First-principles data

Task: estimate the PBE result for a 2D sheet of cupric oxide (CuO) (on the lattice of SnO) (remark: without LO-TO splitting).
Answer: highest phonon wavenumber at q = 0 (without LO–TO splitting) 557 cm^-1

Task: estimate the PET-MAD-S 1.6 (machine-learned potential) result for trigonal AlBaGeH (No. 156) (remark: without LO-TO splitting).
Answer: highest phonon wavenumber at q = 0 (without LO–TO splitting) 1313 cm^-1
As measured, it has a highest zone-centre phonon of 1250 cm⁻¹ (powder, infrared and inelastic neutron scattering).

Q: What does PBE+D3(BJ) give for hexagonal tantalum molybdenum selenide TaMoSe₄ (No. 187) (remark: without LO-TO splitting)?
A: The highest phonon wavenumber at q = 0 (without LO–TO splitting) is 335 cm^-1.

Q: What does SevenNet-l3i5 (machine-learned potential) give for trigonal barium strontium niobium oxide Ba₂SrNb₃O₉ (No. 164) (remark: without LO-TO splitting)?
A: The highest phonon wavenumber at q = 0 (without LO–TO splitting) is 581 cm^-1.

Task: estimate the MACE-MPA-0 (machine-learned potential) result for InGa2As3 (Imm2) (+1% biaxial strain in the (010) plane, other dimensions held) (remark: without LO-TO splitting).
Answer: highest phonon wavenumber at q = 0 (without LO–TO splitting) 236 cm^-1

Q: What does PBEsol give for zinc-blende cadmium sulfide (No. 216) (+3% uniaxial strain along [001]) (remark: without LO-TO splitting)?
A: The highest phonon wavenumber at q = 0 (without LO–TO splitting) is 238 cm^-1.
When CdS (F-43m) is measured, the highest zone-centre phonon is 246 cm⁻¹ (film, 4.1 nm, 100 K, in situ resonant Raman).

Task: estimate the revPBE result for cubic LiMg₂Pt intermetallic (No. 225) (remark: without LO-TO splitting).
Answer: highest phonon wavenumber at q = 0 (without LO–TO splitting) 352 cm^-1

Task: estimate the r²SCAN result for α-BiB3O6 (C2) (remark: without LO-TO splitting).
Answer: highest phonon wavenumber at q = 0 (without LO–TO splitting) 1477 cm^-1
In experiments on BiB3O6 (C2), the highest zone-centre phonon is 1484 cm⁻¹ (single crystal, 300 K, polarized infrared reflectivity).

Task: estimate the PBEsol result for hexagonal niobium molybdenum nitride NbMoN₂ (No. 187) (remark: without LO-TO splitting).
Answer: highest phonon wavenumber at q = 0 (without LO–TO splitting) 583 cm^-1

Q: What does PBEsol give for wurtzite AlAs (P63mc) (remark: without LO-TO splitting)?
A: The highest phonon wavenumber at q = 0 (without LO–TO splitting) is 357 cm^-1.
As measured, AlAs (zinc blende, F-43m) has a highest zone-centre phonon of 363 cm⁻¹ (Raman).

Task: estimate the SevenNet-0 (machine-learned potential) result for L10 iron platinum (No. 123) (-0.8% biaxial strain in the (001) plane) (remark: without LO-TO splitting).
Answer: highest phonon wavenumber at q = 0 (without LO–TO splitting) 137 cm^-1

Q: What does CHGNet 0.3.0 (machine-learned potential) give for rhombohedral AgSbSn₂O₆ (No. 146) (remark: without LO-TO splitting)?
A: The highest phonon wavenumber at q = 0 (without LO–TO splitting) is 579 cm^-1.

Task: estimate the Stillinger-Weber (force field) result for 4H-ZnS (P63mc) (+1.6% biaxial strain in the (0001) plane, other dimensions held) (remark: without LO-TO splitting).
Answer: highest phonon wavenumber at q = 0 (without LO–TO splitting) 460 cm^-1
As measured, unstrained ZnS (F-43m) has a highest zone-centre phonon of 277 cm⁻¹ (Raman scattering at room temperature).

Task: estimate the SevenNet-0 (machine-learned potential) result for monoclinic mercury beryllium telluride HgBe₇Te₈ (No. 6) (remark: without LO-TO splitting).
Answer: highest phonon wavenumber at q = 0 (without LO–TO splitting) 463 cm^-1

Q: What does AM05 give for Be (P63/mmc) (+0.8% biaxial strain in the (0001) plane) (remark: doubtful; without LO-TO splitting)?
A: The highest phonon wavenumber at q = 0 (without LO–TO splitting) is 803 cm^-1.

Q: What does PET-OMat-S+D3(BJ) (machine-learned potential) give for hexagonal indium gallium selenide InGaSe₂ (No. 186) (-0.5% biaxial strain in the (0001) plane) (remark: without LO-TO splitting)?
A: The highest phonon wavenumber at q = 0 (without LO–TO splitting) is 263 cm^-1.

Task: estimate the PBEsol result for MoOS (F-43m) (+5.4% shear strain between [001] and [110]) (remark: without LO-TO splitting).
Answer: highest phonon wavenumber at q = 0 (without LO–TO splitting) 431 cm^-1

Task: estimate the LDA result for orthorhombic SnGeO₄ (No. 65) (remark: without LO-TO splitting).
Answer: highest phonon wavenumber at q = 0 (without LO–TO splitting) 788 cm^-1

Q: What does PET-OMat-S (machine-learned potential) give for VTiGe2Si2 (F222) (remark: without LO-TO splitting)?
A: The highest phonon wavenumber at q = 0 (without LO–TO splitting) is 410 cm^-1.

Q: What does r²SCAN give for antiperovskite GaCr₃N (remark: without LO-TO splitting)?
A: The highest phonon wavenumber at q = 0 (without LO–TO splitting) is 695 cm^-1.

Q: What does SevenNet-l3i5 (machine-learned potential) give for trigonal tantalum tungsten niobium phosphide Ta₂WNbP₄ (No. 156) (remark: without LO-TO splitting)?
A: The highest phonon wavenumber at q = 0 (without LO–TO splitting) is 436 cm^-1.

Task: estimate the PBEsol result for a 2D sheet of TiSSe (remark: without LO-TO splitting).
Answer: highest phonon wavenumber at q = 0 (without LO–TO splitting) 372 cm^-1

Task: estimate the EAM (force field) result for Cu2Co3Ni3 (P4mm) (remark: without LO-TO splitting).
Answer: highest phonon wavenumber at q = 0 (without LO–TO splitting) 310 cm^-1

Task: estimate the PBE result for cubic SrMg intermetallic (No. 221) (remark: without LO-TO splitting).
Answer: highest phonon wavenumber at q = 0 (without LO–TO splitting) 164 cm^-1